{"compound": "Mo2Se3Te", "space_group": "P3m1", "system": "P3m1-ordered, unlike-pair fraction 24%", "lab value": "Mo2Se3Te (alloy, P63/mmc): optical gap 1.42 eV (1 layer, photoluminescence peak)", "method": "HSE06@PBE", "calculated band gap [eV]": 1.00}